Simulation summary

YIn2Ga2Sb5 (Immm) | DFT-r2SCAN | volumetric mass density 6.529 g/cm^3 | average distance from each atom to its closest neighbor 2.927 angstrom | length of lattice vector a 4.174 angstrom | cell length b 6.076 angstrom | c 21.39 angstrom | average Sb-site bond length (6 nearest neighbors) 3.007 angstrom
Pb2O3 (P21/c, #14) | DFT-r2SCAN | formation energy from the elements -1.14 eV/atom; vs expt.: formation enthalpy -491.7 kJ/mol (298 K)
SnZnCa (P63/mmc, #194) | SG4 | atomic volume 23.7 Å^3/atom; vs expt.: SnZnCa (P63mc): volume 23.86 Å³/atom (diffraction)
PtY2 (Pnma, #62), -2% biaxial strain in the (100) plane | DFT-r2SCAN | longest Y bond length in the first coordination shell 3.059 angstrom | εzz (z normal to the (100) plane) 2.233 %
ScP (P-6m2, #187), +3% uniaxial strain along [11-20], other dimensions held | DFT-r2SCAN | average distance from each atom to its closest neighbor 2.715 angstrom | d_min(P–first shell) 2.715 angstrom | longest P bond length in the first coordination shell 2.737 angstrom
Ga3InN3Sb (Cm, #8), -2.4% biaxial strain in the (001) plane | SevenNet-l3i5 (machine-learned potential) | atomic volume 18.7 Å^3/atom
Cs3Rb3Bi2 (P3m1), -1.6% biaxial strain in the (0001) plane | DFT-HSE06 | atomic volume 54.3 Å^3/atom
Ruddlesden-Popper ZrBa2O4, +3% uniaxial strain along [001], other dimensions held | HSE06+BSE (remark: doubtful: the reference from which the result counts may be unsound) | EB of the lowest-lying direct exciton 0.490 eV
NaCoBa2N (P4/mmm, #123) | DFT-HSE06 (remark: without LO-TO splitting) | highest phonon wavenumber at q = 0 (without LO–TO splitting) 660 cm⁻¹
Co3Ni2Mn (C2/m, #12) | DFT-HSE06 | calculated band gap 0.00 eV
octahydridosilsesquioxane (Si2O3H2) (R-3, #148) | G0W0+BSE | EB of the lowest-lying direct exciton 2.285 eV | E_onset (α = 10 μm⁻¹) 7.859 eV | optical reflectivity at a wavelength of 589 nm 4.645 % | 589 nm refractive index 1.550
Zn6Mg2SeSTe6 (Cm, #8) | SevenNet-l3i5 (machine-learned potential) (remark: without LO-TO splitting) | highest phonon wavenumber at q = 0 (without LO–TO splitting) 289 cm⁻¹
trirutile-type Ta2NiO6 | DFT-HSE06 | calculated band gap 4.19 eV
Ga3FeLa (I4mm, #107) | PET-OMat-S (machine-learned potential) (remark: doubtful: it relaxed to a cell whose proportions differ from the given one's by over 8%; without LO-TO splitting) | highest phonon wavenumber at q = 0 (without LO–TO splitting) 253 cm⁻¹
Al2Ca2S5 (P-3m1, #164), on the lattice of Ca2Al2Se5 | r2SCAN+D3(BJ) | electron effective mass m* 0.32 mₑ
Sc4MoIr3 (I4/mmm) | DFT-PBEsol | formation energy from the elements -0.63 eV/atom
cubic perovskite NbBaO3 (Pm-3m, #221), at 2 GPa | DFT-PBEsol | ν (Hill average) 0.276 | aggregate compressional wave velocity VP 6.955 km s⁻¹ | aggregate shear-wave velocity VS 3.870 km s⁻¹ | Debye temperature (elastic) 540.2 K
ScGe2GaTe5 (P3m1) | r2SCAN+rVV10 (remark: doubtful: two programs disagree under rev-vdW-DF2) | c 16.91 angstrom
Y4In3BN8 (P3m1, #156), at 10 GPa | DFT-HSE06 | calculated band gap 1.33 eV
Ni4PtCoW6 (Amm2, #38), -3% biaxial strain in the (100) plane | DFT-PBEsol | atomic volume 12.8 Å^3/atom
SrBaPBr (R3m, #160) | DFT-PBEsol | Voigt–Reuss–Hill shear modulus 17.95 GPa | polycrystalline Young's modulus (Hill) 45.22 GPa | elastic stiffness constant C11 60.17 GPa | elastic stiffness constant C12 18.85 GPa | elastic stiffness constant C13 20.56 GPa
CdPb4S2Se3 (R3m, #160), at 8 GPa | DFT-PBEsol (remark: doubtful: the gap is so narrow that the bands may be crossed or inverted) | calculated direct band gap 0.082 eV
Cs2NaIrO6 (Fm-3m) | DFT-PBEsol | calculated direct band gap 0.492 eV
Au5Y2P2 (P4/mmm, #123) | DFT-HSE06 | formation energy from the elements -0.52 eV/atom
C20H19NO4 (P-1), -1.2% biaxial strain in the (010) plane | PET-OMAD-S+D3(BJ) (machine-learned potential) | atomic volume 9.1 Å^3/atom; vs expt.: unstrained C20H19NO4 (P-1): volume 9.79 Å³/atom (173 K, diffraction)
P (R-3m, #166) | rVV10 | calculated band gap 2.05 eV; vs expt.: P (orthorhombic black phosphorus (A17), Cmce): band gap 0.35 eV
SnSi3As4S4 (P1) | M06-HF | calculated direct band gap 6.138 eV
Ca2LiNaI6 (R3, #146) | HSEsol | calculated band gap 4.88 eV
Fe2MnSi3 (Cmmm, #65) | DFT-r2SCAN | density of states within about 0.2 eV of the Fermi energy 0.433 states/eV per atom | spin polarization near EF -44.18 % | Voigt–Reuss–Hill shear modulus 105.5 GPa | polycrystalline Young's modulus (Hill) 262.0 GPa | maximum site-projected spin moment 2.028 μB | ν (Hill average) 0.241
PtSrP6 (C2/m, #12) | PET-OMat-S (machine-learned potential) | minimum optical phonon frequency ω_min at the Γ point (imaginary modes negative) 55.26 cm⁻¹
Nb2WS2Te4 (P3m1, #156) | DFT-r2SCAN | density of states within about 0.2 eV of the Fermi energy 0.872 states/eV per atom
GeH2Br2 (C2/m, #12) | MS0 | electron effective mass m* 0.44 mₑ